DFT results

## Ti₂TaFe(110) surface (P4/mmm, #123), 8.4 Å film
r2SCAN+rVV10 results
surface energy: 2.62 J/m^2

## H2HgNCl (Pmma), neutral H interstitial, 40-atom cell
EV93 results
total spin moment m_s of the cell: 1 Bohr magnetons
maximum local spin moment: 0.312 Bohr magnetons

## TiAuZn2 (Fm-3m)
DFT-r2SCAN results
lattice constant a: 6.231 angstrom

## InAl3AsSb3 (Cm)
PET-OMAD-S (machine-learned potential) results
remark: without LO-TO splitting
ω_max(Γ): 340 1/cm

## Be₂Ge₂PAs₃ (C2, #5)
DFT-r2SCAN results
cell volume per atom: 19.2 A^3/atom

## In₇GaAs₅Sb₃ (R3m, #160), neutral antisite indium on the arsenic sublattice (site 2 of 5), 48-atom cell, from the pure elements
DFT-r2SCAN results
energy of formation: 2.18 eV

## Sr₈AsP₅ (I-4, #82), neutral interstitial hydrogen atom, 28-atom cell, from the pure elements
DFT-HSE06 results
remark: doubtful: it includes the strain energy of another functional's geometry
energy of formation: -0.89 eV

## BaCaZnP₂(100) surface (Cmc2₁, #36), 4.2 Å film
DFT-PBEsol results
EA: 1.54 eV

## Sn₃Se₄(110) surface (C2/m, #12), 11.5 Å film
DFT-HSE06 results
remark: doubtful: it includes the strain energy of another functional's geometry
surface energy: 0.11 J/m^2

## K2NiF4-type Ba₂SnO₄, lead replacing tin, 1 in 5
r2SCAN+rVV10 results
substitution energy E_sub: 2.88 eV

## CaLu₂O₄ (Cmcm, #63)
DFT-PBEsol results
cell volume per atom: 13.2 A^3/atom
expt.: CaLu2O4 (Pnma): volume 13.29 Å³/atom (diffraction)

## AgCuIn4 (Fmmm), neutral Ag interstitial, 24-atom cell
GAM results
remark: doubtful
average DOS within approximately ±0.4 eV of the Fermi level: 0.302 states/eV per atom

## BaPb3 (R-3m), (0001) surface, 22.6 Å film
DFT (LDA) results
remark: doubtful: it includes the strain energy of another functional's geometry
surface energy: 0.51 J/m^2

## SrMoO4 (P21/c), (001) surface, 3.5 Å film
HISS results
IP: 8.94 eV

## Zr2PbC (P63/mmc), neutral Pb vacancy, 32-atom cell
r2SCAN+SOC results
average DOS within approximately ±0.4 eV of the Fermi level: 0.445 states/eV per atom

## HfAuAl(11-20) surface (P6₃/mmc, #194), 6.7 Å film
DFT (LDA) results
vacuum work function: 4.56 eV

## LaRuSn₃ (I4mm, #107), antimony replacing tin (6-fold site), 1 in 15
rev-vdW-DF2 results
average DOS within approximately ±0.4 eV of the Fermi level: 0.414 states/eV per atom

## Cs₃Bi₃S₃Te₂Se (Cm, #8)
MACE-MPA-0 (machine-learned potential) results
bulk modulus K: 29 GPa

## BaCaSi (Pnma, #62)
r2SCAN+rVV10 results
cell volume per atom: 32.6 A^3/atom

## NbRh(101) surface (P4/mmm, #123), 9.1 Å film
HSE12s+SOC results
vacuum work function: 4.55 eV

## Sr4Au2N (I4/mmm), (001) surface, 15.7 Å film
r2SCAN+SOC results
remark: doubtful
average DOS within approximately ±0.2 eV of the Fermi level: 0.482 states/eV per atom

## Ti₂GaC MAX phase
optPBE-vdW results
average DOS within approximately ±0.4 eV of the Fermi level: 0.402 states/eV per atom

## In₂Al₃P₂As₃ (C2, #5), neutral phosphorus self-interstitial, 30-atom cell
DFT-PBEsol results
remark: doubtful
theoretical widest DOS gap near the Fermi level E_F: 0.747 eV

## BaHf₂O₅ (C2/m, #12), sulfur replacing oxygen (site 5 of 8), 1 in 30
DFT-HSE06 results
theoretical widest DOS gap near the Fermi level E_F: 4.168 eV
theoretical HOMO-LUMO gap: 4.168 eV

## Sc3In2GaN6 (Amm2), neutral Sc vacancy (site 3 of 3), 24-atom cell
DFT-r2SCAN results
remark: doubtful: the moment doesn't fit the electron count, so bands are partly filled on this k-mesh
total spin moment m_s of the cell: 2.892 Bohr magnetons
maximum local spin moment: 0.622 Bohr magnetons

## LaAg₅ (F-43m, #216), neutral interstitial nitrogen atom, 24-atom cell, La-rich
DFT-HSE06 results
remark: doubtful: it includes the strain energy of another functional's geometry
energy of formation: 1.56 eV

## Ca₂Ir₄ZnGe₃ (C222, #21), antimony replacing germanium (5-fold site), 1 in 9
BEEF-vdW results
average DOS within approximately ±0.4 eV of the Fermi level: 0.396 states/eV per atom

## Mn₄Co₅Ga (P4/mmm, #123), nickel replacing cobalt (next to 6 Co and 8 Mn), 1 in 20
r2SCAN+rVV10 results
average DOS within approximately ±0.4 eV of the Fermi level: 0.725 states/eV per atom
DOS spin polarization near E_F: 47.26 %
total spin moment m_s of the cell: 69.03 Bohr magnetons
maximum local spin moment: 3.222 Bohr magnetons

## LaCu4Ga6 (P-6m2), neutral La-on-Cu antisite (8-fold site), 33-atom cell, from the pure elements
DFT-HSE06 results
remark: doubtful: it includes the strain energy of another functional's geometry
energy of formation: 2.41 eV

## AgCu₃(11-20) surface (R-3m, #166), 5.3 Å film
EAM (force field) results
surface energy: 1.19 J/m^2

## Rb₂PdI₆ (I4/m, #87), neutral iodine monovacancy (5-fold site), 36-atom cell
optB86b-vdW results
theoretical HOMO-LUMO gap: 0.071 eV

## Co₂AuSe₄ (I4₁/amd, #141), neutral interstitial boron atom, 28-atom cell, from the pure elements
DFT-r2SCAN results
energy of formation: 1.57 eV